With MS2, we obtain for monoclinic CdPbS2 (Cm) (remark: doubtful: it includes the strain energy of another functional's geometry) a formation energy per atom of -0.51 eV per atom. In the lab, AlRh (Pm-3m) shows a formation enthalpy of -212.7 kJ/mol (powder, direct synthesis calorimetry). Calculations on AlRh (C2/m) with DFT-PBEsol (remark: doubtful: it includes the strain energy of another functional's geometry) yield a formation energy per atom of -0.87 eV per atom.